Cu4Co3AlO8 (space group R-3m) | r²SCAN+U | compression modulus: 197 GPa
MnFeSi2 (space group P2_1) | r²SCAN | mass density: 6.11 g/cm³ | energy above the convex hull of competing phases: 37 meV per atom | cohesive energy: 4.60 eV per atom | density of states at the Fermi level: 0.50 per eV per atom
Sr8Be2GeSi5B4O28 (space group P1), spin polarization neglected | r²SCAN | mass density: 4.03 g/cm³ | cohesive energy: 6.25 eV per atom
Ba3Be4Si4B4O21 (space group Pmn2_1) | r²SCAN | energy above the convex hull of competing phases: 22 meV per atom
ordered BeSe0.75S0.25 (space group P-43m), temperature: 300 | Boltzmann equation in the hybrid HSE06 | average κL at 300 K (HSE06, BTE): 70.01 W/m-K | κL along the lowest-κL direction (HSE06, 300 K): 70.0 W/m-K | ratio of maximum to minimum directional lattice thermal conductivity at 300 K from the Boltzmann transport equation with HSE06: 1.00 | average fractional linewidth Γ/ω at T = 300 K from the HSE06 phonon BTE: 0.20 % | ratio of coherences' conductivity κC to total lattice thermal conductivity at 300 K (Boltzmann equation, HSE06): 0.42 %
GeSbS (space group Pnna) | HSE06+D3 | formation energy: -0.2 eV per atom
Co4Zn9 (space group I-43m) | r²SCAN | mass density: 8.09 g/cm³ | energy above the convex hull of competing phases: 21 meV per atom | cohesive energy: 2.52 eV per atom | density of states at the Fermi level: 0.38 per eV per atom
ZnSbAsO4 (space group Pbam) | r²SCAN+rVV10 | mass density: 5.46 g/cm³ | energy above the convex hull of competing phases: -8 meV per atom | cohesive energy: 4.19 eV per atom
Li2PdSc4Si8O24 (space group P-1) | r²SCAN | G-modulus: 51 GPa | Young's modulus E: 128 GPa
chalcopyrite BeSiAs2, carriers: holes | full matrix elements in PBEsol, on HSE06's bands | μp (full-matrix-element calculation): 650 cm²/(V s)
MoTe2 (space group C2/m) | r²SCAN | volume: 28 Å³ per atom [measured: MoTe2 (P63/mmc): volume 24.96 Å³/atom (diffraction)]
Co2NiPt (space group P4_2/mmc) | r²SCAN | total magnetic moment per atom: 1.3 μB/atom
ordered Mg0.75Zn0.25O (space group Pm-3m) | HSE | calculated bandgap: 4.2 eV
Cu2NiV2O8 (space group P2_1/c), temperature: 300 | Boltzmann equation in r²SCAN | r2SCAN average phonon linewidth-to-frequency ratio at 300 K: 2.2 % | wave-like tunneling fraction of the lattice thermal conductivity at 300 K from the Boltzmann transport equation with r2SCAN: 8.40 %
δ-GaSe (space group P6_3mc) | HSE | calculated Eg^dir: 1.86 eV [measured: GaSe (P63mc): band gap 2.3 eV (film, 3 layers, 77 K, scanning tunnelling spectroscopy)]
Ni3InGe2 (space group P6/mmm), spin-orbit: if heavy | r²SCAN | electron-phonon resistivity at 300 K along the direction of highest conductivity: 6.46 μΩ cm | electrical resistivity anisotropy ratio (max/min): 3.99 | electrical resistivity due to phonon scattering at 77 K in the Ziman approximation, using r2SCAN with any correction for spin-orbit interaction: 2.22 μΩ cm | (1/ρ)(dρ/dT) of the phonon-limited resistivity at 300 K in r2SCAN with any SOC correction: 0.357 % per K | Drude momentum relaxation time of electrons at 300 K in r2SCAN, with any spin-orbit coupling correction included: 16.7 fs | unscreened free-carrier plasma energy (r2SCAN meta-GGA, any SOC correction included): 4.76 eV